Al4S4TeSe in Imm2 / PBEsol / one-third of the trace of the high-frequency dielectric tensor 5.413 / direction-averaged n(0) 2.326
ZrC2 in P6/mmm / rSCAN / ΔH<sub>f</sub> 0.66 eV atom⁻¹
magnesium germanide in P-62m / PBEsol / lowest ω<sub>opt</sub>(Γ) (< 0 if imaginary) 68.60 cm⁻¹
InAsO<sub>2</sub> in R-3m / r²SCAN / ΔH<sub>f</sub> -1.16 eV atom⁻¹
K2CN2 in C2/m / SCAN+rVV10 / mean atomic volume 17.5 Å³/atom
Mg<sub>2</sub>HfPt<sub>3</sub> in P4/mmm / PBEsol / bulk elastic modulus 150 GPa
CaScLi<sub>2</sub>Ga<sub>2</sub> in P-3m1 / HSE06 / C33 76.82 GPa / C44 20.90 GPa / Poisson's ratio (Hill) 0.211 / longitudinal sound velocity v<sub>l</sub> (polycrystalline) 5.052 km s⁻¹ / transverse sound velocity v<sub>t</sub> of the polycrystalline aggregate 3.057 km s⁻¹ / elastic-constant Debye temperature T<sub>D</sub> 365.1 K
Sr2CaSe3 in P-3m1 / PBEsol / lowest ω<sub>opt</sub>(Γ) (< 0 if imaginary) 80.28 cm⁻¹ / one-third of the trace of the high-frequency dielectric tensor 5.566 / average linear thermal expansion coefficient at 300 K 14.42 10⁻⁶/K / α<sub>⊥c</sub>(300 K) 14.50 10⁻⁶/K / c-axis coefficient of thermal expansion (CTE) at 300 K 14.28 10⁻⁶/K / overall Grueneisen parameter (T = 300 K) 1.449
Y3AgGa2 in P4/mmm / PBEsol / calculated energy band gap 0.00 eV
wurtzite indium nitride in P6<sub>3</sub>mc, -0.8% [11-20] uniaxial strain / GFN1-xTB (tight binding) (remark: without LO-TO splitting) / highest phonon wavenumber at q = 0 (without LO–TO splitting) 433 cm⁻¹; vs lab value: InN (F-43m): highest zone-centre phonon = 457 cm⁻¹ (film, Raman scattering)
SrGe<sub>2</sub>I<sub>6</sub> in C2/m / r2SCAN+rVV10 / mean atomic volume 39.0 Å³/atom
ScAg5 in P4/mmm / MACE-MPA-0 (machine-learned potential) / mean atomic volume 18.8 Å³/atom
GaAl<sub>4</sub>P<sub>2</sub>As<sub>3</sub> in I-4m2 / GFN1-xTB (tight binding) / C44 42.07 GPa / Poisson's ratio (Hill) 0.298 / H<sub>V</sub> (empirical estimate) 4.774 GPa / longitudinal sound velocity v<sub>l</sub> (polycrystalline) 5.567 km s⁻¹ / transverse sound velocity v<sub>t</sub> of the polycrystalline aggregate 2.987 km s⁻¹ / elastic-constant Debye temperature T<sub>D</sub> 355.7 K
LaPdGa<sub>6</sub> in P4/mmm / PBEsol / unit-cell parameter a 4.354 Å / cell parameter along the c axis 7.847 Å / density ρ 7.410 g cm⁻³ / average nearest-neighbor distance ⟨d<sub>NN</sub>⟩ 2.611 Å; vs lab value: a = 4.376, c = 7.923 Å (single crystal, single-crystal X-ray diffraction)
CuAl<sub>3</sub>As<sub>2</sub>Te<sub>2</sub> in P-4m2 / r²SCAN (remark: doubtful) / static dielectric constant κ 10.3
Ni<sub>2</sub>Co<sub>3</sub>Pd in P-6m2 / PBEsol+DMFT / largest paramagnetic-state d-shell local moment at long times 1.277 μ_B / maximum short-time (τ = 0) d-shell moment 1.772 μ_B / effective mass enhancement 2.874
HfSc<sub>5</sub>Ru<sub>4</sub>Ga<sub>2</sub> in I4/mmm / PET-OMat-S (machine-learned potential) / G<sub>VRH</sub> 62.05 GPa / Young's modulus E in the Hill approximation 158.3 GPa / maximum zone-centre vibrational frequency of the computational cell 293.5 cm⁻¹ / mixing energy relative to Sc<sub>3</sub>Ru<sub>2</sub>Ga and Hf<sub>3</sub>Ru<sub>2</sub>Ga in the P4/mmm structure -47.77 meV per atom / Poisson's ratio (Hill) 0.276 / longitudinal sound velocity v<sub>l</sub> (polycrystalline) 5.165 km s⁻¹
AlB<sub>4</sub>N<sub>4</sub>P in R3m, shear strain of +1.2% between the [11-20] and [1-100] directions / HSE06 / strain energy per atom 0.710 meV per atom / shear stress τ 2.410 GPa
Cs2NaLiSe2 in P-4m2 / PET-MAD-S 1.6 (machine-learned potential) / ΔH<sub>f</sub> -1.34 eV atom⁻¹
NaAgCdGeO4 in I-4 / PBEsol / harmonic average of the effective mass of holes over crystal directions 3.143 m0 / G<sub>VRH</sub> 16.06 GPa / Young's modulus E in the Hill approximation 45.34 GPa / C11 104.0 GPa / C12 88.65 GPa
TiCu<sub>2</sub>Al<sub>3</sub> in Pm / PET-MAD-S 1.6 (machine-learned potential) / mean atomic volume 14.2 Å³/atom
YAl<sub>3</sub>Hf<sub>2</sub>N<sub>4</sub> in Cm / PET-OMAD-S (machine-learned potential) (remark: doubtful: it includes the strain energy of another functional's geometry) / ΔH<sub>f</sub> -1.15 eV atom⁻¹
RaMgAsH in P3m1 / PBEsol / calculated direct gap E<sub>g</sub>,dir 1.997 eV
Ca<sub>8</sub>SnGeP<sub>2</sub> in I4/mmm / HSE06 / lowest ω<sub>opt</sub>(Γ) (< 0 if imaginary) 75.04 cm⁻¹
ordered In<sub>0.25</sub>Al<sub>0.75</sub>Sb in Pmm2, -1.6% [100] uniaxial strain / PBEsol+D3 / strain energy per atom 1.830 meV per atom / uniaxial tensile stress (negative in compression) -1.229 GPa
O1-nickel dioxide, +0.8% [1-100] uniaxial strain / vdW-DF2 (remark: doubtful: it relaxed to a cell whose proportions differ from the given one's by over 8%) / strain energy per atom 0.497 meV per atom / uniaxial tensile stress (negative in compression) 2.116 GPa
PbZnO<sub>2</sub> in Pnma, pressure: 8 GPa / r²SCAN (remark: without LO-TO splitting) / highest phonon wavenumber at q = 0 (without LO–TO splitting) 560 cm⁻¹
trigonal Sn2SSeTe2 in P3m1, (0001) plane strained biaxially by +2% / r2SCAN+D3(BJ) / lowest ω<sub>opt</sub>(Γ) (< 0 if imaginary) 25.47 cm⁻¹
Lu<sub>2</sub>Hf<sub>2</sub>O<sub>5</sub>Se<sub>2</sub> in I4/mmm, lattice fixed to that of La<sub>2</sub>Hf<sub>2</sub>O<sub>5</sub>Se<sub>2</sub> / r2SCAN+D3(BJ) / calculated direct gap E<sub>g</sub>,dir 2.562 eV
NaCl-type yttrium antimonide / MS-PBEl / mean atomic volume 29.9 Å³/atom; vs lab value: volume = 29.28 Å³/atom (diffraction)
Ni<sub>2</sub>MnCu in C2/c / r²SCAN (remark: not the ground state) / ΔH<sub>f</sub> -0.05 eV atom⁻¹
YSH in P-6m2 / PET-OMat-S (machine-learned potential) / mean atomic volume 15.2 Å³/atom